Computed values

Calculations on the neutral Si_Zn defect (next to 8 Sc and 6 Zn) in rhombohedral Sc4Zn3Si (R-3m, no. 166) (32-atom host supercell, chemical potentials taken from the elemental phases) with HSE06 hybrid DFT (remark: doubtful: it includes the strain energy of another functional's geometry) yield an E_form of -0.5 eV.
Calculations on monoclinic Cs4Pd2Te3Se (Pm, no. 6) with DFT (PBEsol) yield an electron effective mass of 0.75 m₀.
Calculations on the Mg_Zn defect in pyrite-type ZnO2 (1 of 16 replaced) with optPBE-vdW yield an energy of substitution of -3.1 eV.
Calculations on monoclinic Al25Te2P27 (Cm, no. 8) (dopants on nearby sites) with r2SCAN meta-GGA yield a minimum distance between the two tellurium atoms of 3.104 Å.
With r2SCAN-L, we obtain for Zr substituting for Sc in LaScP (I4/mmm) (25% Zr) a mean density of states in a window of roughly ±0.4 eV centred on E_F of 1.164 states/eV per atom.
Calculations on rhombohedral Ti4Co3 (R-3, no. 148) with PBEsol+DMFT yield a largest paramagnetic-state d-shell local moment at long times of 0.414 μ_B and a maximum instantaneous local moment of a d shell of 1.722 μ_B.
Calculations on triclinic Co4Pd3Pt3Ni2 (P1, no. 1) with SevenNet-l3i5 (machine-learned potential) yield an atomic volume of 13 Å3/atom.
Calculations on the (100) surface of Ag2CuInS4 (I-4) (8.4 Å film) with HSE06 hybrid DFT yield a calculated VBM–CBM gap of 0.0 eV.
Calculations on Ti2Rh (I4/mmm) with TASK yield a mean density of states in a window of roughly ±0.4 eV centred on E_F of 0.516 states/eV per atom.
Calculations on a two-dimensional (2D) nanosheet of monoclinic CuGeO3 (C2/m, no. 12) (2-layer) with rVV10 (remark: not the ground state) yield a calculated VBM–CBM gap of 0.4 eV. Experiment gives bulk CuGeO3 (Pmma) an optical gap of 3.5 eV (roughly, at an unstated temperature, from the absorption edge).
Calculations on the (10-10) face of trigonal Ba3Se2Po (P-3m1, no. 164) (12.3 Å thick film) with DFT (PBEsol) yield an IP of 3.8 eV.
With rVV10, we obtain for P substituting for C in rhombohedral graphite (C) (R-3m) (1 in 50) (remark: doubtful: a reported test of magnetic order or of stability may not show what is said of it) an energy of substitution of 3.4 eV.